First-principles data

Q: What does r2SCAN give for VHf3S4Te4 (P3m1)?
A: The net magnetic moment is 0.10 μB/atom.

Task: estimate the r²SCAN+D3(BJ) result for Bi$_3$InS$_6$ (R3m, No. 160) (at 0.5 gigapascals).
Answer: lattice constant a 3.949 Å, lattice constant c 54.97 Å, density 6.269 g/cm³, mean distance to the nearest neighbour 2.713 Å, shortest distance from In to its first shell of neighbours 2.551 Å and longest distance from In to its first shell of neighbours 2.838 Å

Task: estimate the PBEsol result for HfZr$_4$Zn (P4/mmm, No. 123).
Answer: computed band gap 0.00 eV

Q: What does B3LYP give for CuTlS$_2$ (P$\bar{4}$m2, No. 115)?
A: The computed band gap is 0.37 eV.

Task: estimate the PBEsol result for Ba$_2$Ir$_3$O$_8$ (C2/m, No. 12) ((001)-plane biaxial strain: -1.2%).
Answer: computed band gap 0.00 eV

Task: estimate the rev-vdW-DF2 result for NbSn$_4$S$_8$Se$_2$ (P3m1, No. 156) (shear strain of +3% between the [11$\bar{2}$0] and [0001] directions).
Answer: density of states within about 0.4 eV of the Fermi level 0.181 states/eV per atom, energy relative to the unstrained cell 0.726 meV/atom and shear stress 0.334 GPa

Task: estimate the BEEF-vdW result for FeCo$_2$Pt$_5$ (Cmmm, No. 65).
Answer: density of states within about 0.2 eV of the Fermi level 1.101 states/eV per atom, spin polarisation near the Fermi level -49.10 % and largest spin moment on one atom 3.003 μB

Q: What does HSE06+D3(BJ) give for ZrSPo (Pnma, No. 62)?
A: The formation energy is -1.31 eV/atom.

Task: estimate the PBEsol result for BC8 elemental silicon.
Answer: volume 18.1 Å³/atom
In the lab, it shows a volume of 18.26 Å³/atom (diffraction).

Task: estimate the r²SCAN+D3(BJ) result for C$_{34}$H$_{26}$ (P$\bar{1}$, No. 2) (at 1 gigapascals) (remark: without LO-TO splitting).
Answer: highest zone-center phonon frequency 3215 cm-1

Q: What does PBEsol give for W$_2$MoGe$_2$Si$_4$ (Fmm2, No. 42) (shear strain of +3% between the [001] and [100] directions)?
A: The mean distance to the nearest neighbour is 2.602 Å, the shortest distance from Si to its first shell of neighbours is 2.583 Å and the longest distance from Si to its first shell of neighbours is 2.688 Å.

Task: estimate the PBEsol result for Mg$_3$InSn$_4$ (Pmmm, No. 47).
Answer: formation energy -0.12 eV/atom

Task: estimate the PBEsol result for Ga$_5$AlP$_2$Sb$_4$ (C2, No. 5) ((001) biaxial strain, ε$_∥$ = -2.4%, ε$_⊥$ = 0).
Answer: mean electron effective mass 0.10 m_e

Q: What does PBEsol+SOC give for MnAl$_2$Ge (Cmcm, No. 63) (non-spin-polarized)?
A: The energy relative to the ferromagnetic start is 2.79 meV per Mn atom.

Task: estimate the MACE-MPA-0 (machine-learned potential) result for Nb$_3$Co$_4$Ge$_2$Si$_2$ (Immm, No. 71).
Answer: lowest optical phonon at the zone centre (negative if imaginary) 92.69 cm⁻¹

Task: estimate the r2SCAN result for CrNi$_6$Pb (P4/mmm, No. 123) (remark: doubtful: it includes the strain energy of another functional's geometry).
Answer: formation energy 0.12 eV/atom

Q: What does r2SCAN give for K$_2$UO$_4$ (potassium monouranate) (I4/mmm, No. 139) ((100)-plane biaxial strain: +3%)?
A: The static dielectric constant is 13.9.

Q: What does PET-OMAD-S (machine-learned potential) give for NbMoMgC (P$\bar{3}$m1, No. 164)?
A: The elastic constant C44 is 72.27 GPa, the Poisson's ratio (Hill average) is 0.238, the longitudinal speed of sound in a polycrystal is 6.014 km/s, the transverse speed of sound in a polycrystal is 3.527 km/s and the elastic Debye temperature is 474.0 K.

Task: estimate the r2SCAN result for BeTiIrAl (F$\bar{4}$3m, No. 216).
Answer: elastic constant C44 139.1 GPa, Poisson's ratio (Hill average) 0.319, longitudinal speed of sound in a polycrystal 5.864 km/s, transverse speed of sound in a polycrystal 3.024 km/s and elastic Debye temperature 425.6 K

Task: estimate the PBEsol result for B$_5$P$_2$Bi$_2$Sb (R3m, No. 160) ((11$\bar{2}$0)-plane biaxial strain: -1.2%).
Answer: energy relative to the unstrained cell 3.972 meV/atom and mean in-plane stress, positive in tension -3.324 GPa

Task: estimate the r2SCAN result for ordered In$_{2.5}$Ga$_{0.5}$Te$_4$ (I$\bar{4}$, No. 82) (+3% strain applied along the [001] axis).
Answer: density of states within about 0.4 eV of the Fermi level 0.301 states/eV per atom, energy relative to the unstrained cell 2.446 meV/atom and uniaxial stress, positive in tension 0.752 GPa

Q: What does TPSS give for rhombohedral ScCuO$_2$ ((0001)-plane biaxial strain: +3%) (remark: doubtful)?
A: The hole mass (harmonic mean over directions) is 1.026 m_e.

Q: What does SevenNet-l3i5 (machine-learned potential) give for PbAl2SnO6 (Amm2)?
A: The volume is 11.7 Å³/atom.

Q: What does WC give for NaAlGeSe4 (I-4)?
A: The computed smallest direct gap is 1.851 eV.

Task: estimate the LAK result for YPO$_4$ (yttrium(III) phosphate) (P6$_2$22, No. 180) (remark: doubtful).
Answer: hole mass (harmonic mean over directions) 3.337 m_e

Task: estimate the optB88-vdW result for Ta$_2$W$_3$C$_2$N$_3$ (Amm2, No. 38).
Answer: density of states within about 0.2 eV of the Fermi level 0.196 states/eV per atom

Q: What does PBEsol give for Ta6CuAu (P4/mmm)?
A: The volume is 16.8 Å³/atom.

Q: What does r2SCAN give for Rb$_2$CuBr$_7$ (I4/mmm, No. 139) (remark: doubtful)?
A: The hole mass (harmonic mean over directions) is 5.239 m_e.

Task: estimate the vdW-DF2 result for GaSF (P3m1) (at 2 GPa).
Answer: computed smallest direct gap 2.704 eV

Task: estimate the vdW-DF-cx result for WZ indium monophosphide (shear strain of +1.5% between the [0001] and [1$\bar{1}$00] directions).
Answer: computed band gap 0.54 eV
As measured, InP (P63mc) has a band gap of 1.42 eV (nanostructure, 300 K, photoluminescence).

Q: What does r2SCAN give for Hf$_4$CP (I4$_1$md, No. 109)?
A: The formation energy is -0.77 eV/atom.

Q: What does r2SCAN give for TaNb$_5$P$_6$ (Amm2, No. 38)?
A: The formation energy is -1.08 eV/atom.